Task: estimate the PBE result for a thin film exposing the (110) face of NiPt (~8 Å slab cut parallel to {100} of the cubic parent structure, with Au occupying the outermost Pt sites).
Answer: work function φ 5.1 eV

Task: estimate the GFN1-xTB (tight binding) result for SnGe5Si2 (P3m1).
Answer: mean density of states in a window of roughly ±0.4 eV centred on E_F 0.105 states/eV per atom

Task: estimate the r2SCAN result for the (010) facet of orthorhombic NiSi (Pmmn, orthorhombic) (9.8 Å thick layer).
Answer: work function φ 5.0 eV
When NiSi (Pnma) is measured, the work function is 4.82 eV.

Q: What does PBE give for trigonal AuCuSn2 (P-3m1, trigonal)?
A: The compression modulus is 77 GPa.

Task: estimate the WC result for a (100) film of AgCuIn4 (about 10 Å thick, with Al for the outermost In).
Answer: mean density of states in a window of roughly ±0.2 eV centred on E_F 0.303 states/eV per atom

Task: estimate the PBE result for tetragonal YNi2Ge2 (I4/mmm, tetragonal).
Answer: unit-cell edge length a 4.073 Å and c 9.816 Å
As measured, it has a = 4.042, c = 9.776 Å (ThCr2Si2 type).

Q: What does PW91 give for the (010) facet of orthorhombic LiTaO3 (Cmcm, orthorhombic) (7.5 Å thick layer) (remark: doubtful: it includes the strain energy of another functional's geometry)?
A: The specific surface energy is 3.0 J/m².

Task: estimate the HSEsol result for orthorhombic CrSBr (Pmmn, orthorhombic).
Answer: computed max. energy gap near E_F 1.627 eV, computed E_gap (HOMO-LUMO) 1.627 eV and largest on-site spin moment 3.118 μ_B
In the lab, it shows a band gap of 1.54 eV (FeOCl-type layered, scanning tunnelling spectroscopy) and an ordered moment of 3.09 μB (orthorhombic FeOCl-type, for Cr, 1.8 K, neutron powder diffraction).

Task: estimate the LDA result for S_B in tetragonal Ni2B (I4/mcm, tetragonal) (doped with 12.5% sulfur).
Answer: mean density of states in a window of roughly ±0.4 eV centred on E_F 0.551 states/eV per atom

Q: What does r2SCAN give for Sb_Zr (site 2 of 2) in orthorhombic Zr3SiO8 (Cmmm, orthorhombic) (1 of 6 replaced)?
A: The substitution energy E_sub is 7.3 eV.

Q: What does PBE give for CuZnCdScS4 (I-4)?
A: The heat of formation is -0.9 eV per atom.

Task: estimate the PW91 result for Au.
Answer: cell volume per atom 18 Å3/atom
When it is measured, the volume is 16.96 Å³/atom (diffraction).

Q: What does PBE give for rhombohedral GaAlN2 (R3m, rhombohedral) (remark: doubtful: it includes the strain energy of another functional's geometry)?
A: The heat of formation is -0.8 eV per atom.

Task: estimate the r2SCAN+D3(BJ)-ATM result for a neutral O vacancy (next to 2 Ce and 2 Th) in Th2CeO6 (Immm) (36-atom cell, from the pure elements) (remark: doubtful: it includes the strain energy of another functional's geometry).
Answer: formation energy 4.3 eV

Task: estimate the HSE06+D3(BJ) result for Ge_Al in AlN (biaxial ε_∥ = -0.5% on (0001), doping level 1/18).
Answer: computed max. energy gap near E_F 4.162 eV, computed E_gap (HOMO-LUMO) 0.274 eV and largest on-site spin moment 0.211 μ_B
As measured, undoped AlN (2H, P63mc) has a band gap of 6.2 eV (300 K).

Q: What does HSE06@PBE give for monoclinic In3Al2P3As2 (Cm, monoclinic)?
A: The computed max. energy gap near E_F is 1.169 eV and the computed E_gap (HOMO-LUMO) is 1.169 eV.

Task: estimate the PBE result for Zn substituting for Co in C15 TaCo2 (Fd-3m) (1 in 16).
Answer: substitution energy E_sub 0.4 eV

Q: What does HSE06 give for tetragonal Ga3As2Sb (I-4m2, tetragonal) (remark: doubtful: the result may owe much to the strain of another method's geometry)?
A: The computed smallest direct gap is 0.593 eV.

Task: estimate the PET-OMat-S (machine-learned potential) result for the (100) surface of GdNiSi (P4/nmm) (4.0 Å film).
Answer: specific surface energy 1.2 J/m²

Q: What does HSE06 give for Al_Sn in monoclinic SnSi2O6 (C2, monoclinic) (1 of 4 replaced)?
A: The computed max. energy gap near E_F is 4.330 eV, the computed E_gap (HOMO-LUMO) is 0.392 eV, the total magnetic moment per cell is 1 μ_B and the largest on-site spin moment is 0.182 μ_B.

Q: What does PBEsol give for rhombohedral YIn3Al4O12 (R3, rhombohedral)?
A: The theoretical density is 5.660 g/cm³, the mean NN distance is 1.974 Å, the unit-cell edge length a is 5.231 Å, the c is 27.24 Å, the avg. distance from In to its 6 NNs is 2.187 Å and the avg. distance from Y to its 6 NNs is 2.248 Å.

Task: estimate the LDA result for Ge3SSeTe (Cm).
Answer: computed band-gap energy 0.4 eV

Task: estimate the PBEsol result for Y_Nb (site 2 of 3) in trigonal NbSiC2 (P3m1, trigonal) (1 of 9 replaced).
Answer: mean density of states in a window of roughly ±0.4 eV centred on E_F 0.301 states/eV per atom

Task: estimate the PBE result for a thin film exposing the (111) face of Fe (~8 Å thick) (remark: doubtful).
Answer: work function φ 5.1 eV

Task: estimate the RPBE result for the (11-20) facet of rhombohedral InGa4Sb5 (R3m, rhombohedral) (8.8 Å thick layer).
Answer: computed band-gap energy 0.7 eV

Task: estimate the r2SCAN result for rutile-type IrO2.
Answer: mean density of states in a window of roughly ±0.2 eV centred on E_F 0.473 states/eV per atom

Task: estimate the GLLB-SC result for the (10-10) surface of wurtzite ZnS (P63mc) (10.0 Å film).
Answer: computed band-gap energy 3.9 eV
As measured, bulk ZnS (2H, P63mc) has a band gap of 3.91 eV (2 K, gap at Gamma).

Task: estimate the PBEsol result for the (001) facet of rutile (TiO2) (7.4 Å thick layer).
Answer: computed band-gap energy 1.6 eV
Experimentally, bulk TiO2 (rutile, P42/mnm) has a band gap of 3.0 eV.

Q: What does PBE give for tetragonal NaAlGe (P4/nmm, tetragonal)?
A: The mean density of states in a window of roughly ±0.2 eV centred on E_F is 0.147 states/eV per atom.

Task: estimate the r2SCAN result for rhombohedral Cd6SSe5 (R3, rhombohedral).
Answer: unit-cell edge length a 7.465 Å and c 21.07 Å

Q: What does rVV10 give for neutral V_Te (site 5 of 7) in triclinic Ge2Sb4SeTe7 (P1, triclinic) (28-atom cell, μ_i = μ_i(pure element))?
A: The formation energy is 1.4 eV.

Task: estimate the LDA result for a two-dimensional crystal of monoclinic SnGeSSe (Pm, monoclinic) (2-layer slab).
Answer: cleavage energy E_cl 0.5 J/m²